Crystal & Symmetry & Case & Functional & Remark & Result & expt. \\
\hline
monoclinic La$_2$NiRhO$_6$ (lanthanum nickel rhodium oxide) & P2$_1$/c & - & hybrid DFT (HSE06) & - & energy of formation -2.37 eV per atom & - \\
rhombohedral AlSbTeZn & R3m & - & r²SCAN+rVV10 & - & density 4.95 g/cm³; energy above competing phases 9 meV/atom; cohesive energy 3.06 eV/atom & - \\
tetragonal CaEuRu$_4$P$_4$ (calcium europium ruthenium phosphide) & P4/mmm & - & DFT (r2SCAN) & - & energy of formation -1.05 eV per atom & - \\
orthorhombic TiVI$_6$ (titanium vanadium iodide) & Fdd2 & - & r²SCAN+rVV10 & - & energy of formation -0.85 eV per atom & - \\
GdRh4B4 & P42/nmc & - & DFT (r2SCAN) & - & density 9.66 g/cm³; energy above competing phases 26 meV/atom; cohesive energy 6.23 eV/atom; states at Fermi level 0.47 per eV per atom & - \\
orthorhombic BMoSi$_2$Ti$_4$ & Fmmm & - & DFT (r2SCAN) & - & energy of formation -0.72 eV per atom & - \\
orthorhombic BrF$_3$ & Cmc2$_1$ & - & r²SCAN+rVV10 & - & volume 14.9 Å³ per atom & volume = 16.07 Å³/atom (diffraction) \\
cubic Ca$_2$Si & - & compare: structure & RPBE & - & volume in RPBE 31.72 Å³ per atom; formation energy in RPBE -0.434 eV per atom & Ca2Si (Pnma): formation enthalpy = -168 kJ/mol (powder, 298 K, Knudsen effusion mass spectrometry and microbalance) \\
Mn7In2O10 & R3m & - & r²SCAN+U & - & volume 13.6 Å³ per atom & - \\
trigonal FeNbTe$_2$ (iron niobium telluride) & P3m1 & - & r²SCAN+rVV10 & - & energy of formation -0.30 eV per atom & - \\
orthorhombic LaRuSi$_2$ (lanthanum ruthenium silicide) & Cmcm & - & DFT (r2SCAN) & - & net moment 0.00 μB per atom & - \\
kusachiite (Bi$_2$CuO$_4$) & - & - & r²SCAN+rVV10 & - & net moment 0.00 μB per atom & - \\
tetragonal W$_2$Os$_4$GaSb (tungsten osmium gallium antimonide) & P4/mmm & - & DFT (r2SCAN) & - & density 17.99 g/cm³; energy above competing phases 414 meV/atom; cohesive energy 6.40 eV/atom; states at Fermi level 0.59 per eV per atom & - \\
cubic Li-Pt compound LiPt$_2$ & Fd$\bar{3}$m & - & DFT-LDA & - & energy of formation -0.38 eV per atom & - \\
monoclinic Mn$_3$Cl$_8$ (manganese chloride) & C2/m & - & r²SCAN+rVV10 & - & energy of formation -1.46 eV per atom & - \\
tetragonal CoFeO$_2$ (cobalt iron oxide) & I4$_1$/amd & - & r²SCAN+U & - & density 6.08 g/cm³; energy above competing phases 83 meV/atom & - \\
trigonal Ac$_2$Br$_2$O$_4$Th & P$\bar{3}$m1 & - & r²SCAN+rVV10 & - & bulk modulus 45 GPa & - \\
monoclinic NiMnF$_4$ (nickel manganese fluoride) & C2/m & - & r²SCAN+U & - & volume 11.2 Å³ per atom & - \\
KNaAu2O4 & C2/m & - & r²SCAN+rVV10 & - & energy of formation -0.91 eV per atom & - \\
orthorhombic K$_2$AgAs (potassium silver arsenide) & Cmcm & - & DFT (r2SCAN) & - & density 3.65 g/cm³; energy above competing phases -38 meV/atom; cohesive energy 2.36 eV/atom & - \\
trigonal CaO$_6$SbV & P3 & - & DFT (r2SCAN) & - & density 4.52 g/cm³; energy above competing phases 88 meV/atom; cohesive energy 5.28 eV/atom & - \\
La2ThO3I3 & C2/m & - & hybrid DFT (HSE06) & - & theoretical band gap 0.00 eV & - \\
cubic Ir-Sn compound IrSn & P2$_1$3 & - & DFT (PBE) & - & energy of formation -0.05 eV per atom & - \\
LaMoO4 & I41/a & - & DFT (r2SCAN) & the magnetic order is undecided & net moment 0.17 μB per atom & - \\